PBEsol predicts that MoSi6W2 (space group C222, #21) has a mean atomic volume of 13 Å^3/atom.

PBEsol gives PbCd3S2Se2 (space group Cm) (+2% biaxial strain in the (100) plane, other dimensions held) a strain energy of 5.538 meV/atom and a half-trace of the in-plane stress tensor (compression negative) of 1.716 GPa.

r²SCAN+rVV10 gives L12 Ir3Ta (space group Pm-3m, #221) an incompressibility of 361 GPa.

r²SCAN+rVV10 predicts that Pb3Si5 (space group Cm, #8) (remark: doubtful: it includes the strain energy of another functional's geometry) has a formation energy from the elements of 0.3 eV atom⁻¹.

HSE06@PBE gives a two-dimensional structure of HO3PSn (+1.5% in-plane uniaxial strain perpendicular to the shortest lattice vector) an electron affinity of 1.6 eV.

PBE+U gives BiFeO6Zn3 (space group Cm, #8) a highest spin magnetic moment among all atomic sites of 4.240 Bohr magnetons.

PBE gives AlGaO3 (space group R-3, #148) (ε_biax = +1.2% in the (10-10) plane) a mean atomic volume of 10 Å^3/atom.

PBEsol gives a two-dimensional structure of Hf2S3Se3Sn (biaxial strain ε∥ = +1.5%) a calculated minimum direct band gap of 0.812 eV.

PBE+D3(BJ) predicts that AgAuBr2 (space group P3m1, #156) (at the lattice parameters of AgAuI2) has a mean nearest-neighbour (NN) spacing of 2.718 Å and a mean distance d_avg of the 4 nearest atoms from the Br site of 2.812 Å.

SevenNet-0 (machine-learned potential) predicts that Ge3Ni3PtSi (space group Pm, #6) (remark: without LO-TO splitting) has an ω_max(Γ) of 301 cm-1.

PBEsol+D3(BJ) predicts that fluorite-type LuH2 (space group Fm-3m) (-2% biaxial strain in the (001) plane) has a mean atomic volume of 10 Å^3/atom. Measurements on unstrained LuH2 (Fm-3m) find a volume of 10.62 Å³/atom (diffraction).

PBEsol predicts that HfZr3Nb2N6 (space group P3m1) has a formation energy from the elements of -1.7 eV atom⁻¹.

PBEsol predicts that Be3CdF8 (space group C2/m, #12) has a formation energy from the elements of -2.7 eV atom⁻¹.

PBEsol predicts that As2B3GaSb2 (space group P3m1, #156) (uniaxial strain ∥ [0001]: +1.6%, transverse dimensions constant) has a mean nearest-neighbour (NN) spacing of 2.191 Å, a shortest bond length from As to its first coordination sphere of 2.098 Å and a longest As–neighbour distance in the first coordination sphere of 2.359 Å.

PBEsol predicts that MoN2W (space group P3m1, #156) (under uniaxial strain of +2.25% in the [0001] direction) has a DOS near EF (about ±0.2 eV) of 0.662 states/eV per atom, a strain energy of 8.540 meV/atom and a uniaxial stress σ (positive in tension) of 10.79 GPa.

HSE06@PBE predicts that KLaS4Si (space group P2_1/m, #11) (ε_biax = -1.2% in the (001) plane) has a calculated band gap of 3.7 eV.